Within PET-OMat-S (machine-learned potential), SbSe3 [P4/mmm] (+1.8% shear strain between [001] and [100]) is found to have a strain-induced change in total energy of 0.194 meV/atom and a tangential stress of 0.135 GPa.
Within GGA-PBEsol, tetragonal HfSnC2O8 [No. 119] (1.5 GPa) is found to have a V/N of 9 Å³/atom.
cubic Al3InP4 [No. 215] (uniaxial [001] strain of +1%, laterally clamped) was studied in GGA-PBE, where its calculated bandgap energy equals 1.7 eV.
Within SevenNet-l3i5 (machine-learned potential), rhombohedral In2GaAlO6 [No. 146] is found to have an elastic modulus C44 of 70.20 GPa, a Poisson's ratio (Hill) of 0.313, a polycrystalline longitudinal elastic wave velocity v_l of 6.731 km s⁻¹, a transverse acoustic velocity v_T in polycrystalline form of 3.514 km s⁻¹ and a θ_D from elastic constants of 522.9 K.
Within GGA-PBE, rhombohedral Zr2Rh2BiSb [No. 160] (+1% strain applied along the [0001] axis) is found to have a calculated bandgap energy of 1.0 eV.
Within vdW-DF-cx, wurtzite SiGe [No. 186] (+3.6% (0001) biaxial strain) is found to have a strain-induced change in total energy of 31.28 meV/atom and an average in-plane stress (tensile positive) of 5.867 GPa.
spinel CdIn2O4 [Fd-3m] (+1.5% biaxial strain in the (110) plane) was studied in GGA-PBE, where its calculated min. direct gap equals 0.882 eV.
Experimentally, unstrained Ni4B3 (C2/c) has a volume of 8.52 Å³/atom (diffraction). m-Ni4B3 (-1% (100) biaxial strain) was studied in GGA-PBE, where its V/N equals 8 Å³/atom.